Mg2SiO4 in P-3m1, no. 164
functional: r2SCAN+D3(BJ)
formation energy per atom: -3.06 eV atom⁻¹
experiment: Mg2SiO4 (Pnma): formation enthalpy = -512.6 kcal/mol (298 K)

Co2Ca2BSi in Immm, no. 71, biaxially strained by -2% in the (100) plane
functional: r²SCAN
lattice parameter a: 3.964 Å
lattice parameter b: 5.896 Å
c-axis length: 8.873 Å
density: 3.795 g cm⁻³
average nearest-neighbour interatomic distance: 2.155 Å
smallest first-neighbour distance of boron: 1.789 Å

Ag2PbO2 in C2/c, +1.2% biaxial strain in the (010) plane
functional: HSE06
calculated E_g^dir: 2.661 eV

CrBaF6 in R-3m, no. 166
functional: LDA
near-Fermi-level density of states (DOS, window half-width ≈ 0.2 eV): 0.878 states/eV per atom
electron spin polarization in an energy window around E_F: 100 %
highest spin moment of any atom: 1.774 μ_B

MgCaGe in P63/mmc, no. 194
functional: GAM
remark: doubtful: it relaxed to a cell whose proportions differ from the given one's by over 8%
calculated electronic band gap: 0.00 eV

Ge5S2SeTe2 in C2/m, no. 12
functional: SOGGA
remark: doubtful: it includes the strain energy of another functional's geometry
formation energy per atom: -0.15 eV atom⁻¹

GaTaO4 in Cmmm
functional: HISS
calculated electronic band gap: 4.55 eV
experiment: GaTaO4 (P2/c): band gap = 4.61 eV (powder, diffuse reflectance)

Sn2VS6 in R-3, no. 148, constrained to the ZrSn2S6 lattice
functional: PBEsol+DMFT
largest lasting magnetic moment of any d shell in the paramagnetic regime: 0.578 μ_B
largest instantaneous d-electron local moment: 1.835 μ_B
effective mass enhancement: 1.446

GaRu3 in Fm-3m, no. 225
functional: HSE06
calculated electronic band gap: 0.00 eV

Au4PdCa in F-43m, no. 216
functional: HISS
calculated electronic band gap: 0.00 eV

AlAuSr2 in R3m, no. 160
functional: PBEsol
remark: without LO-TO splitting
maximum zone-center phonon frequency (no LO-TO splitting): 265 1/cm

ScCaKF6 in P-6, no. 174
functional: PET-MAD-S 1.6 (machine-learned potential)
formation energy per atom: -3.97 eV atom⁻¹

Zn2HgMgSe4 in P-4m2, no. 115, biaxially strained by -4.5% in the (001) plane
functional: HSE06
minimum optical phonon frequency ω_min at the Γ point (imaginary modes negative): 26.42 1/cm

Bi2Mg2NaRb in P4mm, no. 99
functional: PBEsol+D3(BJ)
remark: doubtful: the gap is so narrow that the bands may be inverted
harmonic mean of the directional hole effective masses: 0.404 m₀

CsAsSTe in R3m, no. 160
functional: HSE06
calculated E_g^dir: 2.021 eV
harmonic mean of the directional hole effective masses: 0.504 m₀

Fe2AlSi2 in P-3m1
functional: HSE06
minimum optical phonon frequency ω_min at the Γ point (imaginary modes negative): 138.5 1/cm